Formula	Symmetry	Case	Functional	Remark	Result	observed
C2GaNb	P6_3mc	-	RPBE	-	theoretical minimum direct band gap 1.020 eV	-
lead titanate	R32	-	MACE-MPA-0 (machine-learned potential)	-	average volume per atom 13.8 A^3/atom	PbTiO3 (P4mm): volume = 12.67 Å³/atom (158 K, diffraction)
HfMnO3	R-3	-	GGA-PBEsol	doubtful	directionally averaged hole effective mass (harmonic mean) 4.882 m_e	-
MnNi9PdPt	P4mm	-	GGA-PBE	-	magnetic moment 0.77 Bohr magnetons per atom	-
CdLi2S4Sn	Pmn2_1	+1.2% (001) biaxial strain	GGA-PBEsol	-	largest Li–ligand distance in the first coordination shell 2.461 angstrom; (001) out-of-plane strain -0.879 %	-
Al2CoRu	P4/mmm	-	GGA-PBE	-	c13 132.1 GPa; c33 317.4 GPa; c44 123.7 GPa; direction-averaged ωp 5.080 eV; free-carrier plasma energy in the ab plane 5.226 eV; Drude ħω_p (c-axis component) 4.775 eV	-
As4Cl3P3	Pc	+2.25% equibiaxial strain in (001), other strain components zero	PBE+D3(BJ)	-	average nearest-neighbour interatomic distance 2.307 angstrom; shortest Cl–X distance (X in the first shell) 2.248 angstrom; largest Cl–ligand distance in the first coordination shell 2.320 angstrom	-
GaO4TlZn	R3m	-	HSE06 hybrid DFT	-	theoretical minimum direct band gap 1.929 eV	-
MoO6W	Cmcm	ordered, space group Cmcm, 100% unlike pairs	r2SCAN meta-GGA	doubtful	conduction-band effective mass 0.27 m_e	-
AlCu2O4Sc	C2/m	-	GGA-PBE	-	theoretical minimum direct band gap 2.065 eV	-
HfN2Zr	P-6m2	-3% (11-20) biaxial strain	PET-MAD-S 1.6 (machine-learned potential)	-	average volume per atom 11.2 A^3/atom	-
tetragonal barium titanate	-	-	r2SCAN meta-GGA	doubtful	directionally averaged hole effective mass (harmonic mean) 1.277 m_e	-
In6GaAlN8	P3m1	-	PBE+D4	-	directionally averaged hole effective mass (harmonic mean) 0.162 m_e	-
CoNiRuSi6	P3m1	under 10 GPa	GGA-PBE	-	electronic density of states near the Fermi level (within about 0.2 eV) 0.334 states/eV per atom	-
Mg4Tb2Fe3Al5	Ama2	-	GGA-PBE	-	average volume per atom 18.4 A^3/atom	-
AlCo2IrTi2	Amm2	-	PET-OMat-S (machine-learned potential)	-	average volume per atom 13.6 A^3/atom	-